Cd2As3P [C2] by PET-OMat-S+D3(BJ) (machine-learned potential) -> bulk modulus 41 GPa
ZnCdTe2 [P3m1], (11-20) slab, 9.0-Å-thick slab by PBE+D4 -> electron affinity 3.46 eV
In4P3As [R3m], neutral P-site vacancy (V(P)) (site 1 of 3), simulation box of 32 atoms by DFT-PBE -> calculated gap between filled and empty levels 0.000 eV
MoTi [Cmmm], (100) slab, 7.8-Å-thick slab by DFT-PBEsol -> mean distance to the nearest neighbour 2.567 Å, distance between the film's outermost nuclei 6.147 Å, shortest distance between two atoms 2.518 Å
zinc-blende gallium antimonide, Zn-for-Ga substitution (Zn(Ga)), substitution level 1/16 by DFT-r2SCAN -> substitution energy 0.27 eV
monoclinic GaAlO3 [C2/m], Ti substituting for Ga, 25% Ti by DFT-PBEsol -> lattice constant a 12.13 Å, lattice constant b 3.031 Å, lattice constant c 5.738 Å, mean distance from the doped site to its 6 nearest neighbours 2.043 Å, change in volume per atom 1.523 %
Al2GaScP4 [P4/mmm], (110) slab, 10.3-Å-thick slab by DFT-r2SCAN -> mean distance to the nearest neighbour 2.477 Å, distance between the film's outermost nuclei 8.084 Å, shortest distance between two atoms 2.422 Å
Hf2CN [Pmmn] by PW91 -> density of states within about 0.2 eV of the Fermi level 0.190 states/eV per atom
B4P3N [P-43m] by SCAN -> electron effective mass 0.44 m_e
HfSi3O8 [C2/m], neutral Si-site vacancy (V(Si)) (site 2 of 2), simulation box of 24 atoms by DFT-PBE (remark: doubtful) -> net spin moment of the cell 3.973 μB, largest spin moment on one atom 0.299 μB
TiO2 (titanium dioxide) [Pnma] by DFT-PBE -> calculated smallest direct gap 3.185 eV [lab value: TiO2 (anatase, I41/amd): smallest direct gap 3.98 eV (experiment quoted from earlier work)]
SnW2TiS8 [C2/m] by GFN1-xTB (tight binding) -> density of states within about 0.4 eV of the Fermi level 0.579 states/eV per atom, shear modulus (Hill average) 24.24 GPa, Young's modulus (Hill average) 58.34 GPa, highest zone-centre vibration of the computed cell 377.1 cm⁻¹, Poisson's ratio (Hill average) 0.203, longitudinal speed of sound in a polycrystal 3.319 km/s
Nb5Se4 [I4/m], neutral Nb self-interstitial (Nb(i)), 27-atom host supercell, Nb-rich regime by PET-OMat-S (machine-learned potential) -> formation energy 2.64 eV
Sn3AuPtGe5 [P1] by DFT-PBEsol -> density 9.082 g/cm³, mean distance to the nearest neighbour 2.650 Å, lattice constant a 6.102 Å, lattice constant b 6.167 Å, lattice constant c 6.190 Å, mean distance from Sn to its 4 nearest neighbours 2.829 Å
Fe3Mn2 [Fmmm], (010) slab, 7.8-Å-thick slab by DFT-PBEsol -> work function 4.96 eV
Sb4Se5S, sheet by DFT-r2SCAN -> ionization potential 5.89 eV
AgBiS2 (silver bismuth sulfide) [R-3m] by PET-OMat-S (machine-learned potential) -> volume 22.6 Å³/atom [lab value: AgBiS2 (P-3m1): volume 22.79 Å³/atom (diffraction)]
Ge4SSe3 [Pm], Al-for-Ge substitution (Al(Ge)) (site 3 of 4), substitution level 1/16 by r2SCAN+rVV10 -> net spin moment of the cell 1 μB, largest spin moment on one atom 0.176 μB
MnP-type platinum monogermanide, (100) slab, 11.5-Å-thick slab by r2SCAN+rVV10 -> density of states within about 0.2 eV of the Fermi level 0.319 states/eV per atom
SnSi2Ge3 [P3m1], neutral antisite Sn on the Si sublattice (Sn(Si)) (site 1 of 2), simulation box of 24 atoms by DFT-r2SCAN -> density of states within about 0.4 eV of the Fermi level 0.049 states/eV per atom
FePd (iron palladium) [R-3m] by DFT-PBE -> magnetic moment 1.63 μB/atom [lab value: FePd (disordered fcc, Fm-3m): saturation moment per atom 1.5 μB (298 K, atomically disordered)]
AlGaNAs [P3m1] by rev-vdW-DF2 -> calculated band gap 0.00 eV
Mg2SSe [Cm], neutral Se-on-S antisite (site 1 of 3), 36-atom cell, from the pure elements by revPBE+D3(BJ) (remark: doubtful: it includes the strain energy of another functional's geometry) -> formation energy 0.65 eV
AlGa3O6 [R3], neutral antisite Al on the Ga sublattice (Al(Ga)) (site 1 of 3), simulation box of 40 atoms by DFT-PBE -> mean outward shift of the defect site's first shell of neighbours -0.059 Å, largest shift of a host atom 0.075 Å
Ac3La, (111)-cut slab, roughly 9 Å in thickness, outermost Ac sites occupied by Sc by DFT-PBEsol -> work function 3.14 eV
AlGaIn2O6 [Cm] by DFT-PBE -> volume 11.7 Å³/atom
IrCuAl4 [I422], Zn substituting for Al, 1 in 16 by DFT-r2SCAN -> density of states within about 0.4 eV of the Fermi level 0.372 states/eV per atom
TlSe-type thallium indium disulfide, (100) slab, 11.6-Å-thick slab by DFT-PBEsol -> surface energy 0.20 J/m2
SnGeTe2 [Cm], (010) surface, 4.3 Å film by HSE06@PBE -> ionization potential 4.64 eV
SiGe3N4O2 [P1], neutral N-site vacancy (V(N)) (site 1 of 4), 30-site supercell, all Δμ = 0 relative to the elemental phases by SevenNet-l3i5 (machine-learned potential) -> formation energy 2.34 eV
MnCoP [P-62m] by DFT (LDA) -> magnetic moment 0.93 μB/atom [lab value: MnCoP (Pnma): saturation moment per atom 1 μB (approximate)]
MgZn2-type Os2Zr, (10-10) slab, 9.0-Å-thick slab by PET-OMat-S (machine-learned potential) -> surface energy 2.48 J/m2